DFT results

[DFT (PBEsol)] Co4Pd (R-3m), spins ferromagnetic: electronic density of states near the Fermi level (within about 0.2 eV) = 0.959 states/eV per atom, DOS spin polarization near EF = -66.25 %, maximum local spin moment = 1.719 Bohr magnetons
[DFT (PBEsol)] YLuZr6Cu4 (No. 107): electronic density of states near the Fermi level (within about 0.4 eV) = 0.846 states/eV per atom, Hill-averaged shear modulus GH = 43.87 GPa, Young's modulus E in the Hill approximation = 114.8 GPa, C11 = 143.0 GPa, C12 = 73.88 GPa, C13 = 81.04 GPa
[WC] SrAuBi (P63/mmc): cell volume per atom = 29.1 Å³/atom; vs experiment: volume = 28.80 Å³/atom (diffraction)
[PET-OMAD-S+D3(BJ) (machine-learned potential)] BeCd3TeS3 (No. 38) (remark: without LO-TO splitting): highest Γ-point phonon frequency = 536 1/cm
[DFT (r2SCAN)] V3Fe2 (No. 12): heat of formation = 0.08 eV/atom
[DFT (PBEsol)] B2 MnRh, spin spiral, turn angle 120°: electronic density of states near the Fermi level (within about 0.4 eV) = 0.971 states/eV per atom, maximum local spin moment = 3.392 Bohr magnetons, E − E(FM start) = 2.996 meV per Mn atom; vs experiment: MnRh (tetragonal CuAu (L1_0) type, P4/mmm): ordered moment = 2.3 μB (for Mn, 77 K, neutron diffraction)
[DFT (PBEsol)] CuAlF5 (No. 71): cell volume per atom = 11.6 Å³/atom
[DFT (PBEsol)] W5V3 (Cmmm): theoretical energy gap = 0.00 eV
[SevenNet-l3i5 (machine-learned potential)] Cd5HgSe3Te3 (No. 156): compression modulus = 37 GPa
[AM05] Ti5MoRu4 (P4/mmm): electronic density of states near the Fermi level (within about 0.2 eV) = 0.545 states/eV per atom
[hybrid DFT (HSE06)] LiNbO3-type ZnSnO3, ε_biax = -0.75% in the (11-20) plane: strain perpendicular to the (11-20) plane = 0.631 %
[DFT (PBEsol)] Ru2Sn3Pb (Fmm2) (remark: without LO-TO splitting): highest Γ-point phonon frequency = 221 1/cm